formula, symmetry, system, method, remark, calculated band gap [eV], observed
Ga1 In3 N5 Sc1, #160, (0001) plane strained biaxially by -0.75%, HISS, -, 2.19, -
Al1 Ga1 Ni1 Ru1, #47, -, HSE06 hybrid DFT, -, 0.00, -
Cd1 Hg1 S3 Se1 Zn2, #38, -, r2SCAN-L, -, 0.75, -
C1 Ga1 Hf2, #166, uniaxial strain ∥ [11-20]: +1.5%, MS-B86bl, -, 0.00, -
Ba2 La1 O6 Ru1, #148, (0001) plane strained biaxially by -0.75%, r2SCAN+rVV10, not the ground state, 0.96, -
corundum-type V2O3, R-3c, +0.8% uniaxial strain along [0001], r2SCAN+rVV10, -, 0.00, unstrained V2O3 (C2/c): band gap = 0.6 eV (at an unstated temperature)
TiNb2N, P4/nmm, on the lattice of HfNb2N, HSE06 hybrid DFT, -, 0.00, -
LaAuGa2, R-3m, -, HSE06 hybrid DFT, -, 0.00, -
MgHg3S2Te2, Pm, "+1.6% biaxial strain in the (001) plane, other dimensions held", MN15, -, 1.45, -
BaCN2, R-3m, -, r2SCAN meta-GGA, -, 3.21, -
Al2 As1 O8 P1, #65, under +2.4% shear between [001] and [100], GGA-PBEsol, -, 1.80, -
O7 Si2 Sr1 Zr1, #5, -, HSE06 hybrid DFT, -, 6.47, -